When HfO3Sr [Imma] is calculated with PBEsol, the total (electronic + ionic) dielectric constant is 32.2. Experiment gives HfO3Sr (Pnma) a static permittivity of 28 (single crystal).
We ran PBEsol on BaSrTi2O6 [I4mm] (-1.2% biaxial strain in the (001) plane) and found that its energy relative to the unstrained structure is 3.830 meV/atom and its average in-plane stress (σxx + σyy)/2 (tensile > 0) is -4.035 GPa.
We ran PET-MAD-S 1.6 (machine-learned potential) on Al5CuW2 [P4/mmm] (+1.6% equibiaxial strain in (110)) and found that its energy relative to the unstrained structure is 8.557 meV/atom and its average in-plane stress (σxx + σyy)/2 (tensile > 0) is 5.843 GPa.
We ran SevenNet-l3i5 (machine-learned potential) on tetragonal BaTiO3 [P4mm] (+1% uniaxial strain along [100]) (remark: without LO-TO splitting) and found that its ω_max(Γ) is 554 cm-1. In experiments on unstrained BaTiO3 (P4mm), the highest zone-centre phonon is 519 cm⁻¹ (polycrystal, Raman).
When MoN2Ti [P-3m1] is calculated with r2SCAN (remark: without LO-TO splitting), the ω_max(Γ) is 593 cm-1.
When Cd8Ir3Ni3 [C2/m] (+0.8% equibiaxial strain in (010)) is calculated with PBE, the near-Fermi-level density of states (DOS, window half-width ≈ 0.4 eV) is 0.765 states/eV per atom, the energy relative to the unstrained structure is 0.695 meV/atom and the average in-plane stress (σxx + σyy)/2 (tensile > 0) is 0.992 GPa.
We ran PBEsol on CdIn5Li6 [P3m1] (-2.4% equibiaxial strain in (0001), other strain components zero) and found that its energy relative to the unstrained structure is 9.441 meV/atom and its average in-plane stress (σxx + σyy)/2 (tensile > 0) is -3.186 GPa.
When CdZn3S4 [P-43m] is calculated with GLLB-SC, the electron band mass is 0.20 m0.
We ran SevenNet-0+D3(BJ) (machine-learned potential) on S4SnTi [P-3m1] (+1.6% equibiaxial strain in (0001), other strain components zero) and found that its energy relative to the unstrained structure is 5.161 meV/atom and its average in-plane stress (σxx + σyy)/2 (tensile > 0) is 2.441 GPa.
When C6Si5Sn [P3m1] is calculated with PBE, the elastic constant C13 is 54.31 GPa, the elastic constant C33 is 481.2 GPa, the elastic constant C44 is 128.7 GPa, the ν (Hill average) is 0.181, the empirical Vickers hardness estimate is 23.47 GPa and the polycrystalline longitudinal sound velocity is 9.967 km/s.
When Ba2MnO6S [Fm-3m] is calculated with PBE+U, the maximum atom-resolved spin moment is 4.590 μ_B.
When rutile GeO2 (7.5 GPa) is calculated with r2SCAN, the calculated min. direct gap is 2.606 eV. As measured, GeO2 (rutile, P42/mnm) at ambient pressure has a band gap of 4.68 eV.
When Pt4GeSi3 [R3m] is calculated with PBEsol, the ΔHf is -0.54 eV/atom.
When Mo3Pt2RuSi3 [P3m1] is calculated with rSCAN, the near-Fermi-level density of states (DOS, window half-width ≈ 0.2 eV) is 0.329 states/eV per atom.
We ran PBE on wurtzite CdS [P63mc] and found that its electron band mass is 0.12 m0. When CdS (P63mc) is measured, the electron mass is 0.21 m_e (average weighted mass).
When body-centered cubic Ag is calculated with PBE (remark: doubtful), the near-Fermi-level density of states (DOS, window half-width ≈ 0.2 eV) is 0.279 states/eV per atom.
When Mn3Mo3Pt2 [P-6m2] (ε_[1-100] = +0.8%, uniaxial) is calculated with PBEsol, the unit-cell edge length a is 5.466 Å, the lattice constant c is 4.216 Å, the crystallographic density Dx is 12.90 g/cm^3, the average nearest-neighbour interatomic distance is 2.565 Å, the shortest Mo–neighbor distance in the first coordination shell is 2.563 Å and the longest center-to-vertex distance in the Mo coordination polyhedron is 2.888 Å.
When an atomically thin sheet of CoCuSeTe is calculated with rSCAN, the total magnetic moment per atom is 0.69 μ_B/atom.
We ran vdW-DF on FeMnPt [Cm] and found that its near-Fermi-level density of states (DOS, window half-width ≈ 0.4 eV) is 1.195 states/eV per atom and its maximum atom-resolved spin moment is 2.790 μ_B.
When Al2As3Ga2Sb [Fmm2] (3 GPa) is calculated with PBEsol, the longest center-to-vertex distance in the Al coordination polyhedron is 2.594 Å and the volumetric strain is -4.082 %.
When rock-salt ZnO [Fm-3m] (-0.8% biaxial strain in the (001) plane) is calculated with PBE+D3(BJ), the electron band mass is 0.18 m0. Experiment gives unstrained ZnO (phase not stated) an electron mass of 0.27 m_e (4 K).
We ran PET-OMAD-S (machine-learned potential) on AlGaSb2 [P3m1] (-1% equibiaxial strain in (10-10)) and found that its energy relative to the unstrained structure is 1.788 meV/atom and its average in-plane stress (σxx + σyy)/2 (tensile > 0) is -1.002 GPa.
When O4SZn [F-43m] is calculated with PBE (remark: doubtful), the harmonic mean of the directional hole effective masses is 6.143 m0.
When Ge2NiPt [Pmc21] (ε_[100] = +0.5%, uniaxial) is calculated with PBE, the near-Fermi-level density of states (DOS, window half-width ≈ 0.2 eV) is 0.285 states/eV per atom, the energy relative to the unstrained structure is 0.127 meV/atom and the uniaxial normal stress (compression negative) is 0.634 GPa.